DFT results

* Ni3Pd2CuSn2 intermetallic in Pm: HSE06 hybrid DFT (remark: doubtful: it includes the strain energy of another functional's geometry) ΔHf -0.3 eV atom⁻¹
* nickel silicide (NiSi) in C2: SevenNet-l3i5 (machine-learned potential) ΔHf -0.3 eV atom⁻¹ [measured: NiSi (Pnma): formation enthalpy -86.3 kJ/mol]